Q: What does HSE06 hybrid DFT give for MoGa2O6 (space group P4_2/mnm)?
A: The calculated band gap is 2.00 eV.

Q: What does HSE06 hybrid DFT give for Al2Ge7Se (space group I-4m2)?
A: The calculated band gap is 0.39 eV.

Q: What does r2SCAN+U give for MoBa2O5 (space group P2_12_12_1)?
A: The calculated band gap is 3.06 eV.

Q: What does HSE06 hybrid DFT give for AlGa3As4 (space group P3m1)?
A: The calculated band gap is 1.51 eV.
Experiment gives Ga0.75Al0.25As (alloy, F-43m) a band gap of 1.81 eV (film, 300 K, direct, reflectivity).

Q: What does HSE06 hybrid DFT give for PtPbSe (space group Pca2_1)?
A: The calculated band gap is 0.00 eV.

Q: What does GW (G0W0@r2SCAN) give for BaB3N3F2 (space group P-3) (start: r²SCAN)?
A: The calculated band gap is 6.71 eV.

Task: estimate the HSE06 hybrid DFT result for MnThSbN (space group P4/nmm).
Answer: calculated band gap 1.08 eV

Q: What does HSE06 hybrid DFT give for NiCs2Te2 (space group Cmmm)?
A: The calculated band gap is 1.53 eV.

Q: What does HSE06 hybrid DFT give for Dy6ReO12 (space group R-3) (remark: 4f levels left out)?
A: The calculated band gap is 1.67 eV.

Task: estimate the HSE06 hybrid DFT result for Cs7LiPb8 (space group C2/c).
Answer: calculated band gap 0.75 eV

Q: What does DD-RSH-CAM with spin-orbit coupling give for AlAuZn2Se4 (space group I-42m)?
A: The calculated band gap is 2.15 eV.

Task: estimate the HSE06 hybrid DFT result for Al4InN5 (space group Cmc2_1).
Answer: calculated band gap 4.16 eV
As measured, Al0.8In0.2N (alloy, P63mc) has a band gap of 4.24 eV (film, along c, 300 K, spectroscopic ellipsometry).

Q: What does TASK give for Zn2Ag2GeSiTe6 (space group P2_1)?
A: The calculated band gap is 1.82 eV.

Task: estimate the r2SCAN meta-GGA result for Be5Ni2 (space group P6/mmm).
Answer: calculated band gap 0.00 eV

Q: What does HSE06 hybrid DFT give for GeTeO4 (space group P2_1/m)?
A: The calculated band gap is 4.75 eV.

Task: estimate the r2SCANh result for Ni6BaKCs4O12 (space group P-1).
Answer: calculated band gap 1.78 eV

Q: What does HSE06 hybrid DFT give for SnCd3Hg3TlAs3Se12 (space group R3)?
A: The calculated band gap is 2.45 eV.

Task: estimate the r2SCAN meta-GGA result for Ga3ZnMo (space group R-3m).
Answer: calculated band gap 0.00 eV

Q: What does HSE06 hybrid DFT give for CuK2AsS4 (space group Fddd)?
A: The calculated band gap is 1.99 eV.

Q: What does r2SCANh give for NbTiMgLiO6 (space group R3)?
A: The calculated band gap is 5.16 eV.

Q: What does HSE06 hybrid DFT give for CsGe8H (space group P21/m)?
A: The calculated band gap is 0.69 eV.

Task: estimate the r2SCAN+U result for HgCu2O4 (space group I4_1/a) (no spin).
Answer: calculated band gap 0.46 eV

Q: What does DD-r2SCANH with spin-orbit coupling give for K2SnSi3O9·H2O (space group P212121)?
A: The calculated band gap is 8.60 eV.

Q: What does HSE06 hybrid DFT give for Sn2PbGeTe4 (space group Cm)?
A: The calculated band gap is 0.23 eV.